BaAuSn3 (I4mm): theory against experiment

Volume: measured: 27.75 Å³/atom (293 K, diffraction) | calculated: r2SCAN meta-GGA 28.6 Å³/atom; DFT-LDA 26.93 Å³/atom; PET-MAD-S 1.6 (machine-learned potential) 28.66 Å³/atom; HSE06 hybrid DFT 28.5 Å³/atom; DFT (PBEsol) 27.75 Å³/atom; MACE-MPA-0 (machine-learned potential) 29.76 Å³/atom; DFT (PBE) 29.4 Å³/atom; optB86b-vdW 28.48 Å³/atom; r²SCAN+rVV10 28.09 Å³/atom; PET-OMat-S (machine-learned potential) 29.48 Å³/atom; SevenNet-l3i5 (machine-learned potential) 29.46 Å³/atom; WC 27.93 Å³/atom; HISS 28.2 Å³/atom; vdW-DF3-opt2 28.59 Å³/atom
Lattice constant c: measured: 11.111 Å (293 K, diffraction) | calculated: r2SCAN meta-GGA 11.17 Å
Lattice constant a: measured: 4.997 Å (293 K, diffraction) | calculated: r2SCAN meta-GGA 5.06 Å